Computed values

1. Pt2Ru5(010) surface (space group Immm), t_film = 9.5 Å: PBEsol E_vac − EF 5.17 eV
2. Sn3Pd2 (space group P63/mmc): HSE06 electronic density of states near the Fermi level (within about 0.4 eV) 0.277 states/eV per atom
3. LaSbP2(010) surface (space group Cm), t_film = 11.9 Å: r2SCAN (remark: doubtful: the cells may differ in a second way, such as a distortion that only some of them made, so their differences needn't come from the stated change) surface energy 0.83 J/m²
4. PdBaO3 (space group P63mc): r2SCAN+rVV10 (remark: doubtful) hole effective mass (harmonic mean over directions) 3.132 m₀
5. CrCuBaTe3(010) surface (space group P21/m), t_film = 4.2 Å: PBEsol+SOC magnetic moment per atom 0.50 μ_B/atom
6. 1T-TaS2: r2SCAN+D3(BJ) V/N 19.3 Å³/atom [expt.: TaS2 (Fmm2): volume = 35.06 Å³/atom (diffraction)]
7. CuPtRhNb(100) surface (space group I-4m2), t_film = 3.9 Å: r2SCAN+D3(BJ)+SOC E_vac − EF 5.00 eV
8. HfCu2S3 (space group P21/m): vdW-DF3-opt1 (remark: doubtful) CBM effective mass 0.96 m₀
9. Hf4C2AsS(11-20) surface (space group P-6m2), t_film = 5.0 Å: BEEF-vdW (remark: doubtful: it includes the strain energy of another functional's geometry) surface energy 2.31 J/m²
10. Hf6GaP2 (space group P-62m), (10-10) surface, 18.5 Å film: PBEsol E_vac − EF 3.79 eV
11. Ga2Zn2Au5, (001)-oriented film, about 10 Å thick, orientation given in the ordered crystal's axes, with copper in place of the outermost gold: LDA electronic density of states near the Fermi level (within about 0.2 eV) 0.269 states/eV per atom
12. Rh2Si (space group Pnma): r2SCAN a 5.472 Å, unit-cell edge length b 3.920 Å, c-axis lattice parameter 7.351 Å [expt.: a = 5.41, b = 3.93, c = 7.38 Å (X-ray diffraction, on the paper's own axes)]
13. ScPdNi4 (space group F-43m): PBEsol V/N 12.4 Å³/atom
14. C14 Ni3Nb2Si: HSE06 (remark: doubtful: it includes the strain energy of another functional's geometry) E_f -0.40 eV/atom
15. VK3O8 (space group I-42m), tungsten incorporated on the vanadium sublattice, 1 out of 4: r2SCAN total spin magnetic moment of the cell 1 μ_B, largest on-site spin moment 0.495 μ_B
16. ordered Hf0.5Zr0.5S2 (space group C2/c): optPBE-vdW calculated width of the largest electronic gap close to EF 0.972 eV, calculated E_gap (HOMO-LUMO) 0.972 eV